First-principles data

At the GGA-PBEsol level, Hf3Ta4TiSi4 [Amm2] (+1% biaxial strain in the (001) plane) shows an atomic volume of 16.7 Å³/atom.
According to MACE-MPA-0 (machine-learned potential), Ca2CoPO6 [Fm-3m] has an atomic volume of 10.4 Å³/atom.
According to EAM (force field), ZrTiCo2 [P4/mmm] (P4/mmm order with 67% unlike pairs) has an atomic volume of 15.0 Å³/atom.
In the lab, C3S8 (P-1) at ambient pressure shows a volume of 20.98 Å³/atom (diffraction). At the LDA level, C3S8 [P-1] (at 6 GPa) shows an atomic volume of 15.4 Å³/atom.
At the r²SCAN level, In6BP2Sb5 [R3m] shows an atomic volume of 30.6 Å³/atom.
At the GGA-PBEsol level, Zr6IrBiSb [P-6] shows an atomic volume of 21.6 Å³/atom.
At the PET-OMat-S (machine-learned potential) level, Co2PtNi [P4/mmm] (-1.6% biaxial strain in the (001) plane) shows an atomic volume of 12.0 Å³/atom.
According to GGA-PBEsol, Ba2Cu2PSbF2 [P4mm] has an atomic volume of 20.6 Å³/atom.
According to r²SCAN, ScAg2GaS4 [C2] (I-4 order) has an atomic volume of 22.8 Å³/atom.
At the vdW-DF-cx level, CaLaCd [I4mm] shows an atomic volume of 30.9 Å³/atom.
At the Stillinger-Weber (force field) level, ordered Hg0.75Zn0.25Se0.75Te0.25 [Pmm2] shows an atomic volume of 28.1 Å³/atom.
In experiments on unstrained ZnGeN2 (Pna21), the volume is 11.40 Å³/atom (diffraction). According to GGA-PBEsol, orthorhombic zinc germanium dinitride [Pna21] (+2.25% uniaxial strain along [100]) has an atomic volume of 11.5 Å³/atom.
According to PET-MAD-S 1.6 (machine-learned potential), Sn3Zn2Te5 [R-3m] (at 6 GPa) has an atomic volume of 25.6 Å³/atom.
At the rev-vdW-DF2 level, Nb3SnS5Se3 [P3m1] (at 2 GPa) shows an atomic volume of 20.2 Å³/atom.
According to HSE, NaBaHgBi [F-43m] (+0.5% biaxial strain in the (111) plane) has an atomic volume of 34.1 Å³/atom.
At the MS-PBEl level, Y4AsP2Se [P2/m] shows an atomic volume of 23.8 Å³/atom.
Experimentally, C20H8S2 (P21/c) at ambient pressure has a volume of 10.75 Å³/atom (173 K, diffraction). At the r²SCAN+D3(BJ) level, C20H8S2 [P21/c] (at 3 GPa) shows an atomic volume of 9.2 Å³/atom.
According to r²SCAN+D3(BJ), Ga4Al2As3Bi3 [P3m1] has an atomic volume of 26.8 Å³/atom.
At the GGA-PBEsol level, SrNbF6 [Fm-3m] (-3.6% uniaxial strain along [110]) shows an atomic volume of 20.7 Å³/atom.
At the HSE level, LaFe2Si [P63/mmc] (remark: doubtful: the cell isn't fully relaxed) shows an atomic volume of 20.1 Å³/atom.
According to PET-OMat-S (machine-learned potential), TaAu5 [P-62m] has an atomic volume of 17.7 Å³/atom.
At the MACE-MPA-0 (machine-learned potential) level, CaMgTi2O6 [Pmn21] shows an atomic volume of 10.9 Å³/atom.
At the r²SCAN level, Fe5Co6In [Immm] (+1.6% biaxial strain in the (001) plane) shows an atomic volume of 12.3 Å³/atom.
Experimentally, BaBiO3 (C2/m) has a volume of 16.42 Å³/atom (diffraction). At the GGA-PBEsol level, simple cubic barium bismuth oxide shows an atomic volume of 16.5 Å³/atom.